Within DFT (r2SCAN), CaB4S7 (Pmn21) is found to have a density of 2.69 g/cm³, an energy above competing phases of 43 meV/atom and a cohesive energy of 4.74 eV/atom. TlRbS4 (P4/nbm) was studied in r2SCAN+rVV10, where its energy of formation equals -0.50 eV per atom. TaRbO3 (R-3) was studied in DFT (r2SCAN), where its depth of the self-trapped electron's level equals 1.82 eV and its electron self-trapping energy equals 0.82 eV. Within DFT (r2SCAN), MnCuO3 (P-1) is found to have a shear modulus of 80 GPa and a Young's modulus of 208 GPa. δ-GaSe (P63mc) was studied in HSE06+D3, where its computed band gap equals 1.71 eV. As measured, GaSe (P63mc) has a band gap of 2.3 eV (film, 3 layers, 77 K, scanning tunnelling spectroscopy). Within DFT (r2SCAN), AlMnCa2O5(010) surface (Ima2) (remark: on (010), next to Al and O) is found to have an energy of H2's fragments side by side in r2SCAN of -0.75 eV. Within r2SCAN+rVV10, TaTl3S4 (I-43m) is found to have a bulk modulus of 28 GPa. Zn3Pt2Sr3(001) surface (Cmcm) was studied in DFT (r2SCAN), where its surface energy equals 0.68 J/m². Be16Ge8Si8P31N (P1) was studied in r2SCANh, where its computed band gap with spin-orbit coupling equals 1.61 eV, its density equals 2.99 g/cm³ and its energy above competing phases equals 36 meV/atom. Bi2Au3Na2Rb (R-3m) was studied in r2SCAN+rVV10, where its shear modulus equals 15 GPa and its Young's modulus equals 38 GPa. Within PET-MAD, Ni7B3(10-10) surface (P63mc) is found to have an adsorption energy of whole H2 by a learned potential, which relaxed the structures of -0.72 eV. ordered Hf0.25Zr0.75N(01-18) surface (R-3m) (slab: large) was studied in RPBE, where its adsorption energy of NH3 by RPBE equals -0.54 eV. NiSrBa (P21/m) was studied in r2SCAN+rVV10, where its density equals 3.88 g/cm³, its energy above competing phases equals 62 meV/atom, its cohesive energy equals 2.99 eV/atom and its states at Fermi level equals 0.54 per eV per atom. Within r2SCAN+rVV10, InAuI4 (C2/c) is found to have a computed band gap of 2.11 eV. Within r2SCAN+U+rVV10, rutile MoO2(110) surface (P42/mnm) is found to have a work function of 4.71 eV. Measurements on MoO2 (monoclinic distorted rutile, P21/c) find a work function of 5.15 eV (VLEED). The (110) surface of Bi12SnO20 (I23) was studied in DFT (r2SCAN), where its surface energy equals 0.57 J/m².